Within HSE06 hybrid DFT, monoclinic InTeI (space group #14) is found to have a calculated smallest valence-to-conduction band separation at the same k-point of 2.31 eV.
Y2MgSe4 spinel was studied in HSE06 hybrid DFT, where its calculated smallest valence-to-conduction band separation at the same k-point equals 2.17 eV.
Within r2SCAN meta-GGA, trigonal Mn4Ta2O9 (space group #165) is found to have a calculated smallest valence-to-conduction band separation at the same k-point of 2.52 eV. Experimentally, Mn4Ta2O9 (P-3c1) has a band gap of 3.5 eV (powder, UV-vis diffuse reflectance).
Within r2SCAN+rVV10, triclinic Cs3Sb2Te3 (space group #2) (spin polarisation off) is found to have a calculated smallest valence-to-conduction band separation at the same k-point of 1.04 eV.
Within HSE06 hybrid DFT, orthorhombic ZnMoTeO6 (space group #18) is found to have a calculated smallest valence-to-conduction band separation at the same k-point of 4.25 eV.
Within HSE06 hybrid DFT, rhombohedral YCu3Te3 (space group #148) is found to have a calculated smallest valence-to-conduction band separation at the same k-point of 1.79 eV. Measurements on YCu3Te3 (trigonal, P-3) find a band gap of 0.72 eV (thermal gap from conductivity).
Within r2SCAN meta-GGA, Li4BeN2 (space group R-3m) is found to have a calculated smallest valence-to-conduction band separation at the same k-point of 2.98 eV.
Within HSEsol, trigonal CsAu3S2 (space group #164) is found to have a calculated smallest valence-to-conduction band separation at the same k-point of 2.87 eV, a calculated Eg (with SOC) of 2.51 eV, a volumetric mass density of 7.40 g/cm3 and an energy relative to competing phases of -43 meV per atom.
Within HSE06 hybrid DFT, 2H-BaNiO3 is found to have a calculated smallest valence-to-conduction band separation at the same k-point of 3.26 eV.
cubic Cs2AgFeCl6 (space group #225) was studied in HSE06 hybrid DFT, where its calculated smallest valence-to-conduction band separation at the same k-point equals 2.38 eV and its volumetric mass density equals 3.82 g/cm3.
Within r2SCAN meta-GGA, RbZnBr3 (space group Pm-3m) is found to have a calculated smallest valence-to-conduction band separation at the same k-point of 1.27 eV.
triclinic La5C2I9 (space group #2) was studied in HSE06 hybrid DFT, where its calculated smallest valence-to-conduction band separation at the same k-point equals 0.84 eV.